Compound & Symmetry & Case & Functional & Compression modulus [GPa] & experimental value \\
\hline
Ba$_3$ZrHf$_2$O$_9$ & #164 & - & r2SCAN & 168 & - \\
Al$_3$BP$_2$As$_2$ & #25 & - & SevenNet-0 (machine-learned potential) & 84 & - \\
BaGeMoO$_6$ & #149 & - & PBE & 91 & - \\
TiMnO$_4$ & #65 & - & SevenNet-0 (machine-learned potential) & 189 & - \\
K$_2$CuAsCl$_6$ & #225 & - & rev-vdW-DF2 & 37 & - \\
Ti$_2$AlCu & #123 & - & PET-OMat-S (machine-learned potential) & 115 & - \\
B2 TaMo & - & - & PBEsol & 246 & - \\
Cs3As & Fm-3m & at 2 GPa & r2SCAN+SOC & 23 & - \\
Ca$_4$CI$_4$ & #139 & - & PET-MAD-S 1.6+D3(BJ) (machine-learned potential) & 39 & - \\
In$_2$AlBAs$_4$ & #8 & - & PET-OMAD-S (machine-learned potential) & 67 & - \\
Ti2PtPdSi4 & Pm & - & PET-MAD-S 1.6 (machine-learned potential) & 142 & - \\
WMo3S6Se2 & P-6m2 & - & PET-OMat-S+D3(BJ) (machine-learned potential) & 60 & - \\
AlPO4 & I-4 & - & MACE-MPA-0 (machine-learned potential) & 23 & AlPO4 (α-quartz type, P3121): bulk modulus 29.3 GPa (298 K, adiabatic, Hill average from single-crystal constants, ultrasonic pulse) \\
AlB$_2$P$_2$As & #156 & - & PBE & 111 & - \\
Co$_9$Pd & #38 & - & PET-OMat-S (machine-learned potential) & 158 & - \\
fcc Ir & Fm-3m & - & PBE & 351 & bulk modulus 357 GPa \\
Mo & Im-3m & - & revTPSS & 279 & bulk modulus 267 GPa (isothermal, pressure derivative fixed from ultrasonics, diamond anvil cell XRD) \\
orthorhombic MoTi$_{4}$CN$_{4}$ & Imm2, orthorhombic & - & PBE & 284 & - \\
rock-salt LaTe & Fm-3m & - & r2SCAN & 58 & bulk modulus 60.6 GPa \\
ordered Mg$_{0.6}$Cd$_{0.4}$O & #71 & - & PBE & 137 & - \\
CaMg$_2$Sb$_2$ & #164 & - & PBEsol+D3(BJ)-ATM & 47 & - \\
fcc Ti & - & - & PET-OMat-S (machine-learned potential) & 85 & Ti (hcp, P63/mmc): bulk modulus 107 GPa (polycrystal) \\
LiNiGa & #189 & - & PET-OMat-S (machine-learned potential) & 84 & - \\
Ga$_3$PAs$_2$ & #156 & - & GFN1-xTB (tight binding) & 61 & - \\
Hf$_2$N$_2$S & #194 & - & PBE & 170 & - \\
RuNiGe$_4$ & #166 & - & PET-OMat-S (machine-learned potential) & 120 & - \\
ordered InP$_{0.6}$As$_{0.4}$ & #44 & - & GFN1-xTB (tight binding) & 61 & - \\
ordered VNiSn$_{0.25}$Si$_{0.75}$ & #215 & - & PET-OMat-S (machine-learned potential) & 153 & - \\
Li$_4$PbSe$_2$I$_2$ & #123 & - & MACE-MPA-0 (machine-learned potential) & 27 & - \\
SrCa$_2$F$_6$ & #164 & - & PBEsol & 81 & - \\
spinel Hf$_3$N$_4$ & - & - & vdW-DF-cx & 235 & Hf3N4 (phase not stated): bulk modulus 227 GPa \\
ordered Sn$_{0.5}$Ge$_{0.5}$ & #51 & - & PBE & 45 & - \\